DFT results

Crystal, Space group, Case, Theory, Result, measured
monoclinic In2Ga3N5, C2, uniaxial [010] strain of -3%, HSE06@PBE, calculated electronic band gap 1.70 eV, "In2Ga3N5 (alloy, P63mc): band gap 2.05 eV (film, optical transmission)"
MgCdHgTe3, P3m1, -, r²SCAN+rVV10, Voigt–Reuss–Hill shear modulus 13.42 GPa; Young's modulus E in the Hill approximation 36.31 GPa; C11 64.15 GPa; C12 33.00 GPa; C13 28.05 GPa, -
Y2O2Se, P-3m1, +1% uniaxial strain along [0001], DFT-PBE, calculated electronic band gap 2.07 eV, -
orthorhombic TiNbCrN3, Imm2, -, TPSS, total magnetic moment per atom 0.35 Bohr magnetons per atom, -
tetragonal Zn3Ge2, P4/mbm, -, PET-OMat-S (machine-learned potential), lowest q = 0 optical phonon frequency ν_opt (minus sign if imaginary) -44.85 1/cm, -
rhombohedral ScInAl2O6, R3, (11-20) plane strained biaxially by -2%, DFT-PBEsol, c lattice constant 13.00 Å; mass density 5.293 g cm⁻³; avg. NN distance rNN 1.907 Å; shortest Sc nearest-neighbour distance 2.033 Å; maximum first-shell bond length around scandium 2.211 Å; out-of-plane strain ε⊥ for the (11-20) orientation 1.407 %, -
PdTaNbS6, -, free-standing 2D crystal, DFT-PBEsol, DOS within ~0.2 eV of EF 0.159 states/eV per atom, -
chalcopyrite copper gallium diselenide, I-42d, uniaxial [110] strain of +2%, DFT-PBEsol, average volume per atom 21.7 Å³/atom, "unstrained CuGaSe2 (I-42d): volume 21.76 Å³/atom (293 K, diffraction)"
trigonal Mn3Ni6InGa2, P-3m1, (0001) plane strained biaxially by -1.2%, DFT-PBE, DOS within ~0.4 eV of EF 0.677 states/eV per atom; spin polarisation in the vicinity of the Fermi level -27.42 %; largest on-site spin moment 3.316 Bohr magnetons; E(ε) − E(0) 3.452 meV per atom; average in-plane stress (σxx + σyy)/2 (tensile > 0) -3.594 GPa, -
hexagonal zinc sulfide, P6_3/mmc, -, DFT (LDA), enthalpy of formation -0.67 eV/atom, "ZnS (phase not stated): formation enthalpy -202.9 kJ/mol, or -1.051 eV/atom (298 K)"
tetragonal Mg3ZnO4, P4/mmm, -, HSE06@PBE, calculated Eg (direct) 5.283 eV, -
Nb6CP5, P2/m, at 6 GPa, DFT-PBE, DOS within ~0.4 eV of EF 0.558 states/eV per atom, -